Calculations on hexagonal SrZn₅ [P6/mmm] with r2SCAN yield a density of states within about 0.4 eV of the Fermi level of 0.357 states/eV per atom.
Calculations on trigonal RhNiCu [P3m1] with WC yield a calculated band gap of 0.00 eV.
With PET-OMat-S (machine-learned potential), we obtain for wurtzite zinc telluride (uniaxial [112̄0] strain of -1.5%) a volume of 29.4 Å³ per atom. Experiment gives unstrained ZnTe (P63mc) a volume of 27.59 Å³/atom (diffraction).
Calculations on Zr2TaAuN [P4/mmm] with PBEsol yield a calculated band gap of 0.00 eV.